trigonal TiMoS3Te [P3m1], 4 GPa / rVV10 / density of states within about 0.2 eV of the Fermi level 0.562 states/eV per atom / spin polarisation near the Fermi level 49.32 % / largest spin moment on one atom 0.383 μB
BeS2 [Pa-3] / hybrid DFT (HSE06) / theoretical smallest direct gap 2.615 eV
ZnGa4P4S [R3m], +1.5% biaxial strain in the (11-20) plane, other dimensions held / DFT (r2SCAN) / energy relative to the unstrained cell 5.777 meV/atom / mean in-plane stress, positive in tension 2.962 GPa
tetragonal BaLaHf2O6 [P4/mmm] / MACE-MPA-0 (machine-learned potential) / energy of formation -3.45 eV/atom
B2 FeSi, -1% equibiaxial strain in (111) / rev-vdW-DF2 (remark: doubtful) / mean Fermi velocity 1.623 10⁵ m/s
rutile GeO2, strained +4.5% in shear between [001] and [110] / DFT (r2SCAN) / lowest optical phonon at the zone centre (negative if imaginary) 165.5 cm⁻¹ / mean electronic relative permittivity 4.015 / long-wavelength refractive index (mean over directions) 2.004; vs observed: unstrained GeO2 (P42/mnm): electronic permittivity = 4.4 (along c); unstrained GeO2 (tetragonal, rutile, P42/mnm): refractive index = 2.05
tetragonal LaAu4 [I4/mmm] / PET-OMat-S (machine-learned potential) / elastic constant C44 9.51 GPa / Poisson's ratio (Hill average) 0.434 / longitudinal speed of sound in a polycrystal 2.850 km/s / transverse speed of sound in a polycrystal 0.975 km/s / elastic Debye temperature 117.6 K
monoclinic Y4Te3Se3S [C2] / DFT (r2SCAN) / mean electronic relative permittivity 7.516 / long-wavelength refractive index (mean over directions) 2.741
monoclinic Sc4Ga5Si3 [Cm] / r²SCAN+D3(BJ) / volume 17.3 Å³/atom
wurtzite HgSe / DFT (PBEsol) / volume 28.9 Å³/atom; vs observed: HgSe (F-43m): volume = 28.07 Å³/atom (diffraction)
VB2 [R-3m], on the lattice of CrB2 / HSE12s+SOC / theoretical band gap 0.00 eV; vs observed: unstrained VB2 (P6/mmm): band gap = 0 eV (a metal, no gap)
triclinic ordered CdGe0.5Si0.5As1.5P0.5 [P1] / PET-OMAD-S (machine-learned potential) / energy of formation -0.09 eV/atom
Mg2Sc2MoWO8 [C2/m], at 10 GPa / DFT (PBEsol) (remark: not the ground state) / lowest optical phonon at the zone centre (negative if imaginary) -377.6 cm⁻¹
Sr2H2BrI [P4mm] / DFT (r2SCAN) (remark: without LO-TO splitting) / top optical phonon 920 cm-1
rhombohedral CaLaAsS [R3m] / DFT (r2SCAN) / hole mass (harmonic mean over directions) 0.624 m_e
ferruccite (NaBF4) / DFT (r2SCAN) (remark: without LO-TO splitting) / top optical phonon 1106 cm-1
tetragonal La2SbSe [P4/mmm] / DFT-LDA (remark: without LO-TO splitting) / top optical phonon 178 cm-1
Hg3ZnS3Se [P3m1] / MACE-MPA-0 (machine-learned potential) / volume 26.1 Å³/atom
TaPt5 [Cmmm] / hybrid DFT (HSE06) / density of states within about 0.2 eV of the Fermi level 0.545 states/eV per atom
orthorhombic AgC4N3 [Ima2] / PET-OMat-S+D3(BJ) (machine-learned potential) (remark: without LO-TO splitting) / top optical phonon 2291 cm-1
BaAl2SiSe6 [P1], -1.2% biaxial strain in the (010) plane / hybrid DFT (HSE06) (remark: without LO-TO splitting) / top optical phonon 451 cm-1
orthorhombic KLi2As [Pmmn] / DFT (PBEsol) / theoretical band gap 0.74 eV
tetragonal CuSc2InN [P4/mmm] / hybrid DFT (HSE06) / energy of formation -0.78 eV/atom
rhombohedral La2PtTe [R-3m] / rev-vdW-DF2 / elastic constant C13 48.28 GPa / elastic constant C33 106.3 GPa / elastic constant C44 29.88 GPa / Poisson's ratio (Hill average) 0.312 / longitudinal speed of sound in a polycrystal 3.523 km/s / transverse speed of sound in a polycrystal 1.840 km/s